DFT results

PET-OMat-S (machine-learned potential) gives tetragonal BaMoS4 (space group I4_1/a) ((001) in-plane biaxial strain of +2.4%) an atomic volume of 30 Å³/atom.

When unstrained Ta2SnO6 (Cc) is measured, the volume is 12.85 Å³/atom (diffraction). HSE06 predicts that Ta2SnO6 (space group C2/c) (-3% biaxial strain in the (010) plane) has an atomic volume of 13 Å³/atom.